Computed values

According to r²SCANh, La$_2$NCl$_3$ (Ibam, No. 72) has a calculated band gap of 4.47 eV. According to DFT-HSE06, BaPa$_2$O$_6$ (P6$_3$/mcm, No. 193) has a calculated band gap of 5.05 eV. At the DFT-HSE06 level, Li4SrAs2 (R-3m) shows a calculated band gap of 1.48 eV. According to r²SCAN+U, Ra$_3$BaCo$_4$O$_{12}$ (Cm, No. 8) has a calculated band gap of 0.31 eV. According to DFT-HSE06, YBO$_2$Se (Cmc2$_1$, No. 36) has a calculated band gap of 3.28 eV. In experiments on YBO2Se (Cmc21), the band gap is 3.45 eV (optical). According to DFT-HSE06, NaRaSeF (P4/nmm, No. 129) has a calculated band gap of 3.41 eV. According to HSE06 with spin-orbit coupling, MgCd$_2$S$_3$ (P$\bar{3}$m1, No. 164) has a calculated band gap of 1.91 eV. According to DFT-HSE06, Co$_3$CrO$_4$(OH)$_4$ (P2$_1$2$_1$2$_1$, No. 19) has a calculated band gap of 3.19 eV.